DFT results

When NaICl4 (I4/mcm) is calculated with r2SCAN (remark: without LO-TO splitting), the maximum zone-center phonon frequency (no LO-TO splitting) is 276 cm⁻¹.

When BiHgK (F-43m) is calculated with PBEsol, the phonon contribution to the resistivity at T = 300 K along the best-conducting axis is 56.51 μΩ cm, the resistivity anisotropy ρ_max/ρ_min is 1.00, the resistivity due to phonon scattering at 77 K, calculated with Ziman's formula is 13.18 μΩ cm, the temperature coefficient of the phonon-limited resistivity at 300 K is 0.34 % per K, the τ_Drude(300 K) is 22.9 fs and the Drude plasma frequency ω_p from PBEsol is 1.94 eV.

When ZnPdYb (P-62m) is calculated with r2SCAN, the E_f is -0.7 eV per atom.

We ran r2SCAN on BiTh2 (I4/mcm) and found that its E_f is -0.5 eV per atom.

When NbS2I2 (P-1) is calculated with r2SCAN+rVV10, the theoretical E_gap is 1.5 eV.

When YAuSi (P-6m2) is calculated with r2SCAN, the mass density is 8.36 g/cm^3, the signed distance to the hull of all other phases (positive above) is 8 meV per atom and the density of states at the Fermi energy is 0.48 per eV per atom.

When ordered Sn0.5Si0.5F3 (P1) is calculated with PBEsol, the e_33,max is 1.55 C/m², the d_h is 74.2 pC/N, the highest piezoelectric coupling k² for thickness-longitudinal vibration is 46.1 %, the maximum thickness-shear electromechanical coupling coefficient k² is 37.3 %, the highest e31,f of a substrate-clamped film is 1.22 C/m² and the maximum piezoelectric energy-harvesting FOM (e31,f)²/(ε_0ε_r) is 6.7 GPa.

We ran r2SCAN+rVV10 on ZnAg2TeI2 (P3m1) and found that its VB1–VB2 splitting at the VBM is 0.00 eV, its minimum energy separation to the next conduction band for states near the CBM is 0.38 eV, its minimum splitting between the top two valence bands near the VBM is 0.00 eV, its magnitude of the exchange splitting of the conduction band edge is 0.00 eV and its depth of the highest opposite-spin valence state below the valence band maximum is 0.00 eV.

We ran PBEsol on CuBaGeF (P4/nmm) and found that its E_f is -1.6 eV per atom.

When Tl3SbS3 (R3m) is calculated with r2SCAN+rVV10, averaged at 300 K, the direction-averaged hole mass is 0.72 m_0. As measured, it has a hole mass of 0.196 m_e (light holes, 10 K, from exciton line shapes in wavelength-modulated reflection).

We ran r2SCAN on Na7HgCd (F222) and found that its E_f is -0.1 eV per atom.

We ran HSE06 on Na2LuScO4 (P2/m) and found that its high-frequency relative permittivity is 3.30, its minimum optical phonon frequency at q = 0 is 123 cm⁻¹ and its highest Γ-point phonon frequency including LO–TO splitting is 623 cm⁻¹.